rMS-RPBEl predicts that TiSi in Cmcm has a computed band gap of 0.00 eV. Experiment gives TiSi (Pnma) a band gap of 0 eV (metallic, no gap).
PBEsol gives YLu$_{3}$Ni$_{4}$Sb$_{4}$ in P$\bar{4}$3m a transverse speed of sound in a polycrystal of 2.678 km/s and an elastic Debye temperature of 326.4 K.
LDA gives SnSi4Ge2C in Cm (-4.5% biaxial strain in the (001) plane) a volume of 17.7 Å³ per atom.
OFR2 gives Lu$_{3}$ScB$_{8}$ in P6/mmm (+1% biaxial strain in the (11-20) plane) a volume of 11.0 Å³ per atom.
WC predicts that MoMgZn$_{2}$ in P4/mmm has a computed band gap of 0.00 eV.
SCAN0 predicts that Ca6SiGeO2 in Fm-3m (remark: doubtful: it includes the strain energy of another functional's geometry) has an energy of mixing from Ca3GeO and Ca3SiO in the Pm-3m structure of -0.006 meV/atom.
PBEsol gives Mg$_{2}$Pt$_{4}$Zn$_{2}$B in I4/mmm a volume of 14.3 Å³ per atom.
PET-OMat-S (machine-learned potential) gives InGeSb$_{2}$ in R$\bar{3}$m (on the lattice of InSnSb2) a lowest optical phonon at the zone centre (negative if imaginary) of 46.48 cm⁻¹.
LDA predicts that CaMgRh$_{2}$C$_{2}$ in Fmmm (on the lattice of CaMgRh2N2) has a density of states within about 0.4 eV of the Fermi level of 0.424 states/eV per atom.
r2SCAN-L predicts that Ti2Sn in P63/mmc (-3% biaxial strain in the (0001) plane) has a volume of 17.3 Å³ per atom. As measured, unstrained Ti2Sn (P63/mmc) has a volume of 17.81 Å³/atom (diffraction).
PBEsol predicts that Cu2GaIn3 in P-4m2 has a resistivity at 300 K of 6.2 μΩ cm.
HSE06 gives MgAgVO$_{4}$ in I$\bar{4}$ (remark: doubtful) a mean electron effective mass of 1.30 electron masses.
r2SCAN predicts that ordered EuS$_{0.25}$Te$_{0.75}$ in C2/m has a density of states within about 0.2 eV of the Fermi level of 1.374 states/eV per atom, a spin polarisation near the Fermi level of 99.79 % and a largest spin moment on one atom of 6.907 μB.
HSEsol predicts that Mg2PtAuGa in C2/c has a computed band gap of 0.00 eV.
PBEsol+DMFT predicts that MgTi$_{2}$Cu$_{3}$ in P4/mmm has a computed band gap of 0.00 eV.
GFN1-xTB (tight binding) gives ordered In$_{0.8}$Al$_{0.2}$N in R3m (-4.5% uniaxial strain along [1-100]) a volume of 16.1 Å³ per atom.